Calculated properties

Task: estimate the r2SCAN result for In2TeS (space group Fmmm, #69) (ε_biax = -1% in the (001) plane).
Answer: atomic volume 29.8 A^3/atom

Task: estimate the PBE result for SnZnSSe (space group P3m1, #156).
Answer: calculated density 4.277 g cm⁻³, nearest-neighbor distance averaged over all atoms 2.524 Å, cell length a 4.025 Å, cell length c 8.167 Å and average nearest-neighbor distance at the 4-coordinate Sn site 2.911 Å

Experiment gives MoRh3 (P63/mmc) a volume of 14.02 Å³/atom (diffraction).
Task: estimate the SevenNet-0 (machine-learned potential) result for D019 MoRh3 (space group P6_3/mmc, #194).
Answer: atomic volume 14.5 A^3/atom

Task: estimate the PBE result for HgCd2S2Se (space group P3m1) (remark: doubtful).
Answer: C44 12.80 GPa, polycrystalline Poisson's ratio ν (Hill average) 0.367, longitudinal wave velocity of the polycrystalline aggregate 3.460 km s⁻¹, polycrystalline transverse sound velocity 1.586 km s⁻¹ and θ_D from the mean sound velocity 176.0 K